Simulation summary

BaCu2SnSe4 in I222 was studied in r2SCAN meta-GGA, where its calculated direct band gap equals 0.70 eV. In experiments on BaCu2SnSe4 (Ama2), the band gap is 1.72 eV (powder).

BiSbF6 in R3 was studied in HSE06 hybrid DFT, where its calculated direct band gap equals 6.29 eV.

CsNaCuI₃ in Cmcm was studied in HSE06 hybrid DFT, where its calculated direct band gap equals 3.91 eV.

Within HSE06 hybrid DFT, AuSbTe in C2/c is found to have a calculated direct band gap of 0.81 eV.

ScTeBr in Pmmn was studied in HSE06 hybrid DFT, where its calculated direct band gap equals 1.39 eV.

Within HSE06 hybrid DFT, Bi₂(IO₃)₃(IO₄) in P2₁2₁2₁ is found to have a calculated direct band gap of 4.46 eV.

CsMgAuTe₂ in I4̄m2 was studied in HSE06 hybrid DFT, where its calculated direct band gap equals 1.81 eV.

boron nitride in P4₂/mnm was studied in HSE06 hybrid DFT, where its calculated direct band gap equals 7.36 eV. Measurements on BN (hexagonal (h-BN), P63/mmc) find a smallest direct gap of 6.45 eV (film, doped, 300 K, photocurrent excitation spectroscopy).

K₅Br₇ in C2/m was studied in HSE06 hybrid DFT, where its calculated direct band gap equals 2.48 eV.

Rb₂UZrO₆ in P4mm was studied in HSE06 hybrid DFT, where its calculated direct band gap equals 3.58 eV and its calculated band gap in the presence of spin-orbit coupling equals 3.26 eV.

Rb₂CdF₄ in I4/mmm was studied in HSE06 hybrid DFT, where its calculated direct band gap equals 7.10 eV.

Within HSE06 hybrid DFT, KSr₂IO₆ in R3̄ is found to have a calculated direct band gap of 5.23 eV and a calculated band gap in the presence of spin-orbit coupling of 4.85 eV.

K₂CuSbCl₆ in Fm3̄m was studied in HSE06 hybrid DFT, where its calculated direct band gap equals 2.85 eV.

BaScInBr₆ in P2₁ was studied in HSE06 hybrid DFT, where its calculated direct band gap equals 3.56 eV.

K₃AgBr₄ in R3m was studied in HSE06 hybrid DFT, where its calculated direct band gap equals 4.19 eV.

cesium niobate in P2₁/c was studied in HSE06 hybrid DFT, where its calculated direct band gap equals 5.09 eV.

GeNb₂O₆ in Cc was studied in HSE06 hybrid DFT, where its calculated direct band gap equals 2.74 eV.

Within HSE06 hybrid DFT, ordered InI₀.₅Br₀.₅ in Pmma is found to have a calculated direct band gap of 1.57 eV.

BiGaSe3 in Cm was studied in HSE06 hybrid DFT, where its calculated direct band gap equals 2.04 eV and its calculated band gap in the presence of spin-orbit coupling equals 1.50 eV.

Within HSE06 hybrid DFT, Pb2InSbO6 in R3 is found to have a calculated direct band gap of 3.73 eV, a crystal density of 9.00 g/cm3 and a formation energy with respect to competing phases of 72 meV per atom.

BiCdO₂Cl in P2₁/m was studied in HSE06 hybrid DFT, where its calculated direct band gap equals 4.27 eV.

Within HSE06 hybrid DFT, ordered AgAlTe₁.₅S₀.₅ in C2 is found to have a calculated direct band gap of 2.16 eV.

Within HSE06 hybrid DFT, mercurous molybdate in C2/c is found to have a calculated direct band gap of 3.25 eV.

Within HSE06 hybrid DFT, Cs₂TlSb₃O₆ in C2 is found to have a calculated direct band gap of 3.32 eV.